DFT (r2SCAN) run on TcGe (space group P2₁3, cubic), (211) surface plane finished: γ_surf = 2.09 J/m²
r2SCAN+rVV10 run on 1T-TiSeS (space group P3m1) finished: G-modulus = 27 GPa, modulus of elasticity = 65 GPa
r2SCAN+U+rVV10 run on Mn₃H₄As₂O₈ (space group P-3, trigonal) (remark: the magnetic order is undecided) finished: net spin moment = 0.29 μ_B/atom
DFT (r2SCAN) run on TiMoBC (space group Cmcm, orthorhombic) finished: calculated E_g = 0.00 eV
DFT (r2SCAN) run on Li₄Mg₂₄Zn₈Hf₃O₄₀ (space group P1, triclinic) finished: compression modulus = 157 GPa
r2SCAN+U+rVV10 run on CuMgTeSe₃O₁₀ (space group P-1, triclinic) finished: largest atomic magnetic moment = 0.69 μB, magnetization = 0.00 T, lowest energy among non-FM spin configurations, referenced to FM = -2 meV per magnetic atom
DFT (r2SCAN) run on h-MgO finished: heat of formation = -2.91 eV atom⁻¹ [experimental value: MgO (Fm-3m): formation enthalpy = -601.7 kJ/mol (298.15 K, coarse-grained)]
RPBE run on IrPd2Sb3 (space group Pnma), slab: large finished: H adsorption energy (RPBE) = -0.23 eV, RPBE adsorption energy of H relative to that of S = 0.03 eV
r2SCAN+U+rVV10 run on CuSi₂O₅ (space group Pnma, orthorhombic) (remark: the magnetic order is undecided) finished: net spin moment = 0.12 μ_B/atom
hybrid DFT (HSE06) run on Be₃GaAlSi₆O₁₈ (space group P-31c, trigonal) finished: calculated lowest direct bandgap = 7.03 eV
r2SCAN+rVV10 run on Ag4Hg3Sn2Se9 (space group P1), (10-1) surface finished: γ_surf = 0.34 J/m²
r2SCAN+rVV10 run on EuIn16HfAs6Se36 (space group P1) finished: volume = 27.5 A^3/atom
HSE06+D3 run on ordered Mg₀.₇₅Cd₀.₂₅Se (space group Pmn2₁, orthorhombic) finished: net spin moment = 0.00 μ_B/atom
r2SCAN+rVV10 run on Sc₄Zr₉S₂₄ (space group C2/m, monoclinic), (001) surface plane (remark: may be polar) finished: γ_surf = 0.38 J/m²
DFT (r2SCAN) run on NbVB₃ (space group Cmcm, orthorhombic) finished: net spin moment = 0.00 μ_B/atom
DFT (r2SCAN) run on Sc₆B₈NF (space group P2₁/m, monoclinic) finished: crystallographic density D_x = 3.83 g cm⁻³, energy relative to competing phases = 36 meV/atom, cohesive energy of the solid = 6.23 eV atom⁻¹, electronic DOS g(E_F) = 0.27 per eV per atom
DFT (LDA) run on Sb7Te (space group P3m1), (10-12) surface finished: γ_surf = 0.29 J/m²
DFT (r2SCAN) run on Ir2CuB (space group P63/mmc), (0001) surface finished: r2SCAN E_ads(H₂O, molecular) = -0.48 eV
DFT (r2SCAN) run on PaV₂Si₂C (space group P4/mmm, tetragonal) finished: compression modulus = 197 GPa
DFT (r2SCAN) run on Hf₃TiWC₄ (space group Cm, monoclinic), (010) surface plane finished: WF = 3.79 eV
DFT (r2SCAN) run on Zr₄NbC₅ (space group I4/m, tetragonal) finished: net spin moment = 0.00 μ_B/atom
DFT (r2SCAN) run on Na6Sr4TaSbO12 (space group F222) finished: heat of formation = -2.43 eV atom⁻¹
r2SCAN+rVV10 run on NASICON-type NaSn₂(PO₄)₃ (space group R-3, rhombohedral) finished: net spin moment = 0.00 μ_B/atom
the study of adsorption in HSE06+D4 (starting from r2SCAN's structures) run on Ti₃Al₇ (space group P-4m2, tetragonal), (115) surface plane finished: energy change on hydrogen adsorption using the HSE06 hybrid functional with Grimme's D4 dispersion = -0.98 eV, energy change on nitrogen adsorption using the HSE06 hybrid functional with Grimme's D4 dispersion = -2.24 eV, HSE06-D4 adsorption energy of H relative to that of N = 1.26 eV
DFT (r2SCAN) run on RbNaCu₂Te₂ (space group P-3m1, trigonal) finished: heat of formation = -0.65 eV atom⁻¹
DFT (r2SCAN) run on Sc2Fe3Ir (space group R-3m) finished: volume = 15.3 A^3/atom
DFT (r2SCAN) run on Cs2BaSn2O6 (space group I4/mmm) finished: crystallographic density D_x = 5.86 g cm⁻³, energy relative to competing phases = 166 meV/atom, cohesive energy of the solid = 4.36 eV atom⁻¹
hybrid DFT (HSE06) run on NdTaO₄ (space group I222, orthorhombic) (remark: 4f levels left out) finished: calculated E_g = 6.05 eV
DFT (r2SCAN) run on Cu4ScIn3Si4S16 (space group P-4) finished: volume = 21.9 A^3/atom
DFT (r2SCAN) run on Tm15Co16Ni17 (space group F-43m), neutral Ni vacancy (remark: 4f moments left out) finished: total magnetic moment change ΔM upon vacancy formation = -0.40 μB
hybrid DFT (HSE06) run on LiSb₃O₈ (space group P2₁/c, monoclinic) finished: volume = 11.3 A^3/atom [experimental value: volume = 11.20 Å³/atom (diffraction)]
DFT (r2SCAN) run on InN (space group F-43m, cubic), (111) surface plane finished: γ_surf = 2.17 J/m²